Simulation summary

Te [Pm-3m] by PBE+D3(BJ) => volume 31.1 Å³ per atom [lab value: Te (P3121): volume = 34.00 Å³/atom (diffraction)]
wurtzite ZnS [P63mc], V_Zn⁰ center, 36-atom host supercell by GGA-PBE (remark: doubtful: the moment doesn't fit the electron count, so bands are partly filled on this k-mesh) => net spin moment of the cell 1.248 μB, largest spin moment on one atom 0.153 μB
Li3Mg3Ag2 [Amm2] by r²SCAN => density of states within about 0.4 eV of the Fermi level 0.320 states/eV per atom
HfTaNbC3 [Imm2], (010) surface, 9.0 Å film by r2SCAN+rVV10 => density of states within about 0.2 eV of the Fermi level 0.226 states/eV per atom
GeSi3O8 [Cmmm], B substituting for Si (site 2 of 2), 1 in 6 by PET-OMat-S (machine-learned potential) => substitution energy 5.44 eV
HfZrSi2S2 [Imma] by RPBE => energy of mixing from ZrSiS and HfSiS in the P4/nmm structure -0.225 meV/atom
AlScInN3 [P3m1] by HSE06 => calculated widest gap near the Fermi level 2.865 eV, calculated gap between filled and empty levels 2.865 eV
ordered Mg0.875Zn0.125S [Cmmm], Ag_Mg center (site 1 of 4), 1-in-21 replacement by r2SCAN+rVV10 => net spin moment of the cell 1 μB, largest spin moment on one atom 0.252 μB
MgFeF4 [Cmmm] by PET-OMat-S (machine-learned potential) => volume 12.1 Å³ per atom
InGaAl2O6 [P-3m1], Cd substituting for Al, 1 in 8 by PET-OMat-S (machine-learned potential) => substitution energy 6.90 eV
zinc-blende AlP [F-43m] by LDA => bulk modulus 89 GPa [lab value: bulk modulus = 95 GPa]
RbKPt4Se6 [R3m], Pd_Pt center (6-fold site), 1-in-8 replacement by GGA-PBE => lattice constant a 7.545 Å, lattice constant c 20.21 Å, mean distance from the doped site to its 6 nearest neighbours 2.555 Å, change in volume per atom -0.057 %
HfTi2V2N5 [Immm], (001) surface, 7.5 Å film by PET-MAD-S 1.6 (machine-learned potential) => surface energy 3.03 J/m²
CoPd2Ni [Cmmm] by EAM (force field) => shear modulus (Hill average) 56.32 GPa, Young's modulus (Hill average) 152.5 GPa, highest zone-centre vibration of the computed cell 256.8 cm⁻¹, Poisson's ratio (Hill average) 0.354, longitudinal speed of sound in a polycrystal 4.884 km/s, transverse speed of sound in a polycrystal 2.324 km/s
3R-MoSSe [R3m], sheet, 4 layers by LDA+SOC (remark: doubtful) => ionization potential 3.94 eV
SnGe2Si3N8 [Pm] by GGA-PBEsol => lattice constant a 7.868 Å, lattice constant b 3.045 Å, lattice constant c 7.996 Å, β of the conventional cell 119.3 °
CsAgF3 [I4/mcm] by r²SCAN => volume 17.5 Å³ per atom [lab value: volume = 17.94 Å³/atom (diffraction)]
PtS [P42/mmc], As_S center, 2.78% As-doped, under -0.75% (001) epitaxial strain by GGA-PBEsol => lattice constant a 3.449 Å, lattice constant c 6.131 Å, mean distance from the doped site to its 4 nearest neighbours 2.365 Å, change in volume per atom 0.397 %
NbSiC2, (11-20) thin film, around 8 angstroms thick, outermost niobium swapped out for titanium by r²SCAN => work function 3.81 eV
Zr2TiNbN4(010) surface [C2/m], 4.7-Å-thick slab by GGA-PBE => mean distance to the nearest neighbour 2.139 Å, distance between the film's outermost nuclei 3.056 Å, shortest distance between two atoms 2.037 Å
rutile MgF2 [P42/mnm] by GGA-PBEsol => volume 10.9 Å³ per atom [lab value: volume = 10.73 Å³/atom (diffraction)]
ZrSi5C6 [R3], N_C center (site 4 of 4), 16.7% N doping by GGA-PBE => lattice constant a 5.565 Å, lattice constant c 15.16 Å, mean distance from the doped site to its 4 nearest neighbours 2.041 Å, change in volume per atom -0.340 %
MgZnAl4O8 [F-43m], F_O center (next to 3 Al and 1 Mg), 1-in-16 replacement by GGA-PBEsol => lattice constant a 8.185 Å, mean distance from the doped site to its 4 nearest neighbours 2.096 Å, change in volume per atom 3.134 %
Cd3S2Se [P3m1], neutral S-on-Se antisite, 24-atom cell, from the pure elements by MACE-MPA-0+D3(BJ) (machine-learned potential) => formation energy -0.27 eV
BaZn2Sn2, (100) film, about 7 Å thick, with Rb for the outermost Ba by GGA-PBEsol => calculated band gap 0.00 eV
Hf2TiVSi8 [Cm] by RPBE => density of states within about 0.4 eV of the Fermi level 0.395 states/eV per atom
GaAlAsBi(11-20) surface [R3m], 8.6-Å-thick slab by LDA => ionization potential 4.80 eV
WGeSi [Cm] by r2SCAN+rVV10 => density of states within about 0.4 eV of the Fermi level 0.153 states/eV per atom
trigonal BaSi2, V_Si⁰ center, silicon-rich, 54 atoms/cell by PET-OMat-S (machine-learned potential) => formation energy 0.69 eV
Ni2GeSi [P21/m], (010) surface, 3.4 Å film by GGA-PBE (remark: doubtful) => density of states within about 0.2 eV of the Fermi level 0.318 states/eV per atom
LaCuO3 [R-3c], (11-20) surface, 11.0 Å film by GGA-PBEsol => mean distance to the nearest neighbour 1.988 Å, shortest distance between two atoms 1.847 Å
PtCrSb2(10-10) surface [P-3m1], 3.6-Å-thick slab by GGA-PBEsol => mean distance to the nearest neighbour 2.657 Å, distance between the film's outermost nuclei 2.091 Å, shortest distance between two atoms 2.635 Å